Simulation summary

## L12 Fe<sub>3</sub>Pt
DFT-PBE results
heat of formation: -0.07 eV atom⁻¹

## Ba<sub>3</sub>Sn<sub>2</sub> (#96)
DFT-PBEsol results
cell volume per atom: 38.0 Å^3/atom

## L12 TiPt<sub>3</sub> (#221), (001)-plane biaxial strain: +2.4%, cell clamped out of plane
MACE-MPA-0 (machine-learned potential) results
remark: without LO-TO splitting
highest phonon wavenumber at q = 0 (without LO–TO splitting): 159 cm⁻¹

## LiCuCl<sub>2</sub> (#166), at a pressure of 3 GPa
PW91 results
cell volume per atom: 16.1 Å^3/atom

## α-Li<sub>3</sub>N, +3% (10-10) biaxial strain
GW (G0W0 from PBE) results
calculated band-gap energy: 1.58 eV
measured: unstrained Li3N (P6/mmm): band gap 2.2 eV (300 K)

## NiV<sub>2</sub> (#225)
SevenNet-0 (machine-learned potential) results
elastic stiffness constant C<sub>11</sub>: 198.3 GPa
elastic stiffness constant C<sub>12</sub>: 156.7 GPa
elastic stiffness constant C<sub>44</sub>: -10.83 GPa

## ErCo2In3 (Cmcm)
DFT-PBE results
heat of formation: -0.14 eV atom⁻¹

## ScAsO<sub>4</sub> (#82)
DFT-PBE results
remark: doubtful: it includes the strain energy of another functional's geometry
heat of formation: -2.16 eV atom⁻¹

## wurtzite ZnTe (#186)
PET-MAD-S 1.6+D3(BJ) (machine-learned potential) results
Hill shear modulus: 24.22 GPa
Young's modulus (Voigt–Reuss–Hill average): 62.48 GPa
elastic stiffness constant C<sub>11</sub>: 84.39 GPa
elastic stiffness constant C<sub>12</sub>: 35.92 GPa
elastic stiffness constant C<sub>13</sub>: 26.72 GPa
elastic stiffness constant C<sub>33</sub>: 98.68 GPa
measured: ZnTe (F-43m): shear modulus 23.5 GPa, Young's modulus 61.1 GPa

## BaGeO<sub>3</sub> (#38)
DFT-PBE results
CBM effective mass: 0.24 m_e

## ordered In<sub>0.5</sub>Ga<sub>0.5</sub>Bi (#156)
PET-OMAD-S (machine-learned potential) results
Hill shear modulus: 14.47 GPa
Young's modulus (Voigt–Reuss–Hill average): 38.32 GPa
elastic stiffness constant C<sub>11</sub>: 55.25 GPa
elastic stiffness constant C<sub>12</sub>: 30.01 GPa
elastic stiffness constant C<sub>13</sub>: 21.17 GPa
elastic stiffness constant C<sub>33</sub>: 71.63 GPa

## Ga<sub>2</sub>NP (#38)
rVV10 results
D(E) averaged from about 0.4 eV below to about 0.4 eV above E<sub>F</sub>: 0.133 states/eV per atom

## W2SeTe3 (P-6m2), P3m1 order with 0% unlike pairs
DFT-PBE results
remark: doubtful: the gap is so narrow that the bands may be inverted
hole effective mass m<sub>h</sub>* harmonically averaged over directions: 0.594 m_e

## ordered In<sub>0.75</sub>Ga<sub>0.25</sub>Se (#156)
PET-OMAD-S+D3(BJ) (machine-learned potential) results
Hill shear modulus: 13.46 GPa
Young's modulus (Voigt–Reuss–Hill average): 35.90 GPa
elastic stiffness constant C<sub>11</sub>: 72.06 GPa
elastic stiffness constant C<sub>12</sub>: 28.17 GPa
elastic stiffness constant C<sub>13</sub>: 17.61 GPa
elastic stiffness constant C<sub>33</sub>: 57.02 GPa

## Co<sub>2</sub>CuAl (#123)
DFT-PBEsol results
cell volume per atom: 11.1 Å^3/atom

## ZrTa<sub>3</sub>Si<sub>4</sub> (#6)
DFT-PBEsol results
heat of formation: -0.61 eV atom⁻¹

## InAlO<sub>3</sub> (#146), +2.25% (0001) biaxial strain
HSE06@PBE results
calculated smallest direct gap: 3.772 eV

## WMoSe4, sheet, +1% biaxial strain in its plane
GFN1-xTB (tight binding) results
remark: without LO-TO splitting
highest phonon wavenumber at q = 0 (without LO–TO splitting): 304 cm⁻¹

## B<sub>2</sub>NP (#160)
rSCAN results
remark: doubtful: it includes the strain energy of another functional's geometry
heat of formation: -0.34 eV atom⁻¹

## alpha-SmB3O6
DFT-PBEsol results
ρ: 4.547 g/cc
mean NN distance: 1.483 Å
lattice parameter along the a axis: 10.02 Å
b-axis length: 8.331 Å
lattice constant c: 6.205 Å
β angle of the conventional unit cell: 128.2 °
measured: b = 8.055 Å (single crystal, single-crystal X-ray diffraction, on the paper's own axes)

## NbWMoSi<sub>6</sub> (#42)
MACE-MPA-0 (machine-learned potential) results
cell volume per atom: 13.8 Å^3/atom

## AlBN2 (Amm2)
PBE+D3(BJ) results
calculated band-gap energy: 3.07 eV

## MgSiN<sub>2</sub> (#187)
PBE+D3(BJ) results
D(E) averaged from about 0.2 eV below to about 0.2 eV above E<sub>F</sub>: 0.617 states/eV per atom
average band velocity magnitude at E<sub>F</sub>: 2.052 10⁵ m/s

## 2H-WTe<sub>2</sub>
rev-vdW-DF2 results
lowest zone-center optical phonon frequency (negative if imaginary): 22.68 cm⁻¹